Experimentally, LiTaO3 (R3c) has a band gap of 4.64 eV (optical absorption edge). ferroelectric LiTaO3 (R3c) was studied in PBEsol0, where its calculated band gap equals 6.1 eV.

MnFe2Ni (P3m1) was studied in SCAN (remark: doubtful: it includes the strain energy of another functional's geometry), where its formation enthalpy equals 0.3 eV per atom.

Re2S3Te (P3m1) was studied in PBE, where its density of states within about 0.2 eV of the Fermi energy equals 0.753 states/eV per atom, its spin polarization ratio near the Fermi energy equals 11.10 % and its largest single-site spin moment (m_max) equals 0.416 μ_B.

tetragonal ordered HgS0.5Se0.5 (P-4m2, No. 115) was studied in PBEsol (remark: doubtful), where its average volume per atom equals 27 Å^3/atom.

Within PBE, Mg2ZnO3 (Immm) (+4.5% biaxial strain in the (001) plane) is found to have an electron band mass of 0.27 m₀.

monoclinic AgP2 (P2_1/c, No. 14) (under +4.5% shear between [001] and [010]) was studied in SevenNet-0 (machine-learned potential), where its ΔE vs. the undeformed cell equals 1.828 meV per atom and its shear stress component equals 0.693 GPa.

rhombohedral Bi2PbHfO6 (R-3, No. 148) (at a pressure of 3 GPa) was studied in PBE, where its hole effective mass (harmonic mean over directions) equals 1.401 m₀.

tetragonal Co8Ni4As4P (I4/m, No. 87) was studied in PBE, where its calculated gap between occupied and unoccupied bands at the sampled k-points (may overestimate the band gap, reported as 0 below 0.1 eV) equals 0.00 eV.

Within PBE, monoclinic HfZr2GeO8 (Cm, No. 8) is found to have a density of 5.720 g cm⁻³, a mean NN distance of 1.996 angstrom, a unit-cell edge length a of 11.20 angstrom, a b-axis length of 3.967 angstrom, a lattice constant c of 7.846 angstrom and an angle between the a and c axes of the conventional cell of 110.7 deg.

Measurements on CsPbI3 (Pnma) find a volume of 47.46 Å³/atom (295 K, diffraction). cubic CsPbI3 was studied in MACE-MPA-0 (machine-learned potential), where its average volume per atom equals 53 Å^3/atom.

orthorhombic ordered Sn0.5Si0.5O2 (Cmmm, No. 65) (under +5.4% shear between [100] and [001]) was studied in PBE, where its mean NN distance equals 1.847 angstrom, its shortest Si–neighbor distance in the first coordination shell equals 1.775 angstrom and its largest Si–ligand distance in the first coordination shell equals 1.882 angstrom.

Within r2SCAN+rVV10, rhombohedral InSbSeTe2 (R3m, No. 160) (remark: doubtful: the gap is so narrow that the bands may be crossed or inverted) is found to have a calculated minimum vertical band gap of 0.200 eV.